## In2CS (#156)
DFT-LDA results
remark: without LO-TO splitting
top zone-centre optical mode: 546 cm^-1

## B2 YZn (#221), (111) in-plane biaxial strain of +2%
DFT-LDA results
remark: without LO-TO splitting
top zone-centre optical mode: 159 cm^-1

## Na2LiF3 (#164), (0001) in-plane biaxial strain of +1%
DFT (PBE) results
remark: without LO-TO splitting
top zone-centre optical mode: 468 cm^-1

## TiIn3O6 (#146)
SevenNet-l3i5 (machine-learned potential) results
remark: without LO-TO splitting
top zone-centre optical mode: 470 cm^-1

## Cs2ThF6 (#189)
SevenNet-0 (machine-learned potential) results
remark: without LO-TO splitting
top zone-centre optical mode: 425 cm^-1

## SiGe (P-6m2), +1.6% uniaxial strain along [11-20], other dimensions held
DFT (PBE) results
remark: without LO-TO splitting
top zone-centre optical mode: 460 cm^-1
measured: Si0.5Ge0.5 (diamond-type random alloy, Fd-3m): highest zone-centre phonon = 490 cm⁻¹ (film, 300 K, Raman scattering)

## anatase HfO2
DFT (PBEsol) results
remark: doubtful; without LO-TO splitting
top zone-centre optical mode: 659 cm^-1
measured: HfO2 (P21/c): highest zone-centre phonon = 773 cm⁻¹ (Raman scattering)

## RuNiCuAl (#99)
DFT (PBEsol) results
remark: without LO-TO splitting
top zone-centre optical mode: 334 cm^-1

## La6AlPb (#123)
PET-OMat-S (machine-learned potential) results
remark: without LO-TO splitting
top zone-centre optical mode: 163 cm^-1

## Ti2HfCN2 (I4/mmm)
MACE-MPA-0 (machine-learned potential) results
remark: without LO-TO splitting
top zone-centre optical mode: 565 cm^-1

## LaPdAl3 (#107)
r2SCAN meta-GGA results
remark: without LO-TO splitting
top zone-centre optical mode: 318 cm^-1

## γ-TiAl (P4/mmm), +1% uniaxial strain along [100]
DFT (PBE) results
remark: without LO-TO splitting
top zone-centre optical mode: 296 cm^-1

## CdHgZnS3 (#156), -3.6% (0001) biaxial strain, out-of-plane dimension fixed
SevenNet-0 (machine-learned potential) results
remark: without LO-TO splitting
top zone-centre optical mode: 325 cm^-1

## Zn2SeTe (#156), shear strain of +3% between the [1-100] and [0001] directions
DFT (PBEsol) results
remark: without LO-TO splitting
top zone-centre optical mode: 212 cm^-1

## fluorite CaF2
SevenNet-0+D3(BJ) (machine-learned potential) results
remark: without LO-TO splitting
top zone-centre optical mode: 301 cm^-1
measured: highest zone-centre phonon = 323 cm⁻¹ (fluorite, single crystal, 300 K, Raman spectroscopy)

## 4H-Si
PET-OMat-S (machine-learned potential) results
remark: without LO-TO splitting
top zone-centre optical mode: 506 cm^-1
measured: Si (diamond, Fd-3m): highest zone-centre phonon = 15.56 THz (Raman spectroscopy)